First-principles data

Task: estimate the PBEsol result for Sn<sub>2</sub>Pt<sub>3</sub>Li (space group P6/mmm).
Answer: ρ(300 K) for 8 nm × 8 nm wire 8.2 uOhm cm

Q: What does r2SCAN give for SnFe<sub>8</sub>Zr<sub>3</sub> (space group P-4m2)?
A: The current polarization (j_↑ − j_↓)/(j_↑ + j_↓) is 17 %, the minimum plasma frequency over all directions is 2.07 eV, the plasma frequency maximized over polarization directions is 2.13 eV, the resistivity–mean free path product is 31.2 10⁻¹⁶ Ω m², the best-axis resistivity scaling figure of merit ρ<sub>0</sub> × λ is 30.7 10⁻¹⁶ Ω m² and the ρλ along the worst axis is 31.5 10⁻¹⁶ Ω m².

Task: estimate the r2SCAN result for Li3Pd2ZnGe2 (space group P-4m2).
Answer: heat of formation -0.5 eV atom⁻¹

Q: What does r2SCAN give for KCo2As2 (space group I4/mmm)?
A: The theoretical bandgap is 0.0 eV.
Measurements on it find a band gap of 0 eV (a metal, no gap).

Task: estimate the r2SCAN+rVV10 with independent particles and HSE06's gap result for BaGeO<sub>3</sub> (space group P-1) (gap: HSE06, wavelength: 589, thickness: 500).
Answer: variation of the optical absorption onset with polarisation 0.11 eV, α(589 nm) 0.00 per μm, IPA optical dielectric constant 3.03 and ν<sub>d</sub> 48.9

Task: estimate the rev-vdW-DF2 result for AuBrCl<sub>2</sub> (space group C222<sub>1</sub>).
Answer: magnetization M 0.0 Bohr magnetons per atom

Q: What does r2SCAN, from the Fermi surface give for MoTaSe<sub>4</sub> (space group P-6m2)?
A: The average Drude plasma frequency is 1.99 eV.

Task: estimate the PBEsol result for Ga<sub>3</sub>Zn<sub>3</sub>Nb<sub>2</sub> (space group R-3m).
Answer: electrical resistivity due to phonon scattering at room temperature along the least resistive direction 13.69 uOhm cm, ratio of the resistivity along the least conductive direction to that along the most conductive 1.00, resistivity due to phonon scattering at 77 K, calculated with Ziman's formula 1.98 uOhm cm, temperature coefficient of the phonon-limited resistivity at room temperature 0.37 % per K, Drude relaxation time at room temperature 15.3 fs and PBEsol plasma energy 4.83 eV